Calculations on PbSnS2 [P21/m] (temperature: 600, bands: hse06, carriers: electrons, doping: 19) with phonons at Γ and the response to a field (r2SCAN+rVV10) yield a zero-frequency dielectric constant ε(0) given to AMSET of 33.9 and an effective phonon energy for polar optical scattering of 29 meV.
Calculations on PbBi3 [R-3m, no. 166] with r2SCAN+D4 yield a ΔE_f of 0.05 eV per atom.
Calculations on Ni3GaTe2 [P6_3/mmc, no. 194] with r2SCAN meta-GGA yield a plasma energy ħω_p (r2SCAN) of 4.88 eV, a ρ(300 K) for 8 nm × 8 nm wire from r2SCAN of 31.3 μΩ cm, a Ziman resistivity ρ_e-ph at T = 77 K (r²SCAN) of 3.69 μΩ cm, a Drude relaxation time at room temperature (r2SCAN) of 10.2 fs, a phonon-limited temperature coefficient of resistivity α (r2SCAN, 300 K) of 0.352 % per K and a ratio of the resistivity along the least conductive direction to that along the most conductive of 1.57.
Calculations on Fe3CoNi4 [I4/mmm] with r2SCAN meta-GGA yield a largest atomic magnetic moment of 3.01 Bohr magnetons, a magnetization of 1.75 T, a Fermi-level spin polarization magnitude of 41 % and a min(E_non-FM) − E_FM of 138 meV per magnetic atom.
Calculations on Sc5Ta2B12 [Immm, no. 71] with r2SCAN meta-GGA yield a theoretical density of 6.10 g/cm3, a formation energy with respect to competing phases of 46 meV atom⁻¹, a crystal binding energy relative to isolated atoms of 6.67 eV per atom and an electronic density of states at the Fermi level N(E_F) of 0.22 per eV per atom.
Calculations on Ba2CuTe4 [P-4m2, no. 115] with r2SCAN meta-GGA yield a bulk modulus K of 41 GPa.
Calculations on the (010) surface of CdTiN2 [Pna21] with r2SCAN meta-GGA yield a surface energy of 1.69 J m-2.
Calculations on LaGaSnO5 [Pbam, no. 55] with r2SCAN meta-GGA yield an atomic volume of 13.0 Å^3/atom.
Calculations on Ra2HgSn [Amm2, no. 38] with r2SCAN meta-GGA yield a shear elastic modulus of 11 GPa and an elastic modulus (E) of 29 GPa.
With r2SCAN+rVV10, we obtain for BeTe [P63mc] a theoretical density of 5.07 g/cm3, a formation energy with respect to competing phases of -459 meV atom⁻¹ and a crystal binding energy relative to isolated atoms of 3.65 eV per atom. Experiment gives BeTe (F-43m) a cohesive energy of 661 kJ/mol, or 3.43 eV per atom (heats of formation). Experiment gives BeTe (zincblende, F-43m) a density of 5.09 g/cm³ (calculated (X-ray) density).
With r2SCAN+rVV10, we obtain for a (100)-oriented surface of CuGaSi2As4 [I-4, no. 82] a surface energy of 1.03 J m-2.
Calculations on PbNb2O6 [Pbcn, no. 60] with HSE06 hybrid DFT yield a computed E_gap of 4.26 eV.
With r2SCAN meta-GGA, we obtain for sulvanite-type Cu3TaTe4 (carriers: electrons, per-atom: 0.1) a superconducting critical temperature T_c with 0.1 added electrons per atom in r2SCAN of 0.4 K, a superconducting critical temperature T_c at an electron doping of 0.1 per atom (anisotropic theory, r2SCAN) of 0.4 K, a r2SCAN electron-phonon coupling constant λ at a doping of 0.1 electrons per atom of 0.40 and a logarithmic moment ω_log of the r2SCAN Eliashberg spectral function at a doping level of 0.1 e⁻/atom of 9.3 meV.
With HSE06 hybrid DFT, we obtain for AgCr(SeO3)2 [R-3, no. 148] a computed min. direct gap of 3.52 eV.
Calculations on Nb2ON2F [Cmmm] with r2SCAN meta-GGA yield a minimum principal-axis plasma energy ħω_p,min of 3.33 eV, a second-highest principal plasma energy divided by the highest of 0.97, a solar absorptance of a flat surface of 55 %, a luminous transmittance in daylight (10 nm film) of 78 %, a −Re(ε)/Im(ε) at a wavelength of 633 nm of 0.00 and a reflectance (633 nm) of 11 %.
Calculations on a (001)-oriented surface of HfTaC2 [I4_1/amd, no. 141] with r2SCAN meta-GGA yield a work function φ of 3.42 eV.
Calculations on chalcopyrite CdGeAs2 with QSGW yield a computed E_gap of 0.65 eV. Experiment gives it a band gap of 0.57 eV.
Calculations on Tl2InAlTe4 [P4/nbm, no. 125] (temperature: 300) with r2SCAN+rVV10 yield a κ_L along the highest-κ direction at room temperature (r2SCAN, BTE) of 0.68 W m⁻¹ K⁻¹, a direction-averaged phonon thermal conductivity of the isotopically pure crystal at room temperature from the Boltzmann transport equation with r2SCAN of 0.38 W m⁻¹ K⁻¹, a four-phonon scattering fraction for heat-carrying modes at room temperature from the Boltzmann transport equation with r2SCAN of 30.5 %, a phonon mean free path at 50% cumulative lattice thermal conductivity at room temperature (BTE, r2SCAN) of 3.3 nm, a κ_L along a at room temperature (BTE, r2SCAN) of 0.23 W m⁻¹ K⁻¹ and a BTE-calculated b-direction phonon thermal conductivity κ_ph at room temperature in r2SCAN of 0.23 W m⁻¹ K⁻¹.
With HSE06 hybrid DFT, we obtain for BaZrPo3 [Pnma, no. 62] (remark: without spin-orbit coupling) a computed E_gap of 0.17 eV.
Calculations on BaTeO3 [P41] with r2SCAN meta-GGA yield a shear elastic modulus of 13 GPa and an elastic modulus (E) of 33 GPa.
Calculations on BaNbN2 [P4/nmm, no. 129] with a learned potential, on a structure that the potential relaxed and DFT didn't yield an equilibrium volume V_0 from ML force field relaxation only (no DFT relaxation) of 16.82 Å^3/atom, an E_f (MLIP energy and geometry, not DFT-relaxed) of -1.029 eV per atom and a MLIP energy above competing phases (MLIP-relaxed structure, no DFT relaxation) of 140 meV atom⁻¹.
Calculations on Ba6N2Se3 [R-3c] with HSE06 hybrid DFT yield a magnetic moment of 0.00 Bohr magnetons per atom.
With harmonic phonons (r2SCAN, with PBEsol+U's Born charges), we obtain for CuMgVO4(OH) [P2_12_12_1, no. 19] (element: Mg) a r2SCAN rms vibrational amplitude of Mg per Cartesian direction at 0 K of 0.0584 Å and a r2SCAN rms vibrational amplitude of Mg per Cartesian direction at 298 K of 0.100 Å.
With r2SCAN+rVV10, we obtain for Pt2Sn2TeS [P2_1, no. 4] a shear elastic modulus of 59 GPa and an elastic modulus (E) of 152 GPa.
Calculations on BeGeN2 [P-42c, no. 112] (temperature: 300) with r2SCAN meta-GGA yield a c-axis phonon thermal conductivity κ_ph at room temperature (Boltzmann transport equation, r²SCAN meta-GGA) of 77.81 W m⁻¹ K⁻¹.
With r2SCAN meta-GGA, we obtain for BaAl12O19 [P6_3mc, no. 186] a computed E_gap of 5.71 eV.
With r2SCAN meta-GGA, we obtain for CoAl5(BO3)6 [P-3, no. 147] a computed E_gap of 2.37 eV.
With r2SCAN meta-GGA, we obtain for the (110) surface of FeGa [P4/mmm] a work function φ of 4.55 eV.
With r2SCAN meta-GGA, we obtain for Tl2CuCdInTe4 [Cm, no. 8] (without spin polarization) a theoretical density of 7.25 g/cm3 and a crystal binding energy relative to isolated atoms of 2.64 eV per atom.
Calculations on ScSiS3 [P-31m, no. 162] with r2SCAN+rVV10 yield a ΔE_f of -1.40 eV per atom.
Calculations on AlTi(BO3)2 [R-3] with r2SCAN+U yield a bulk modulus K of 208 GPa.
With derived from AMSET without the carriers' screening of phonons (r2SCAN's bands fitted to HSE06's, with spin-orbit coupling), and from the phonons' Boltzmann equation (r2SCAN), we obtain for Na2In2Bi2Sb5As [P2_1/m, no. 11] (temperature: 300) an n-type zT_max at 600 K with κ_lat extrapolated from 300 K of 1.66.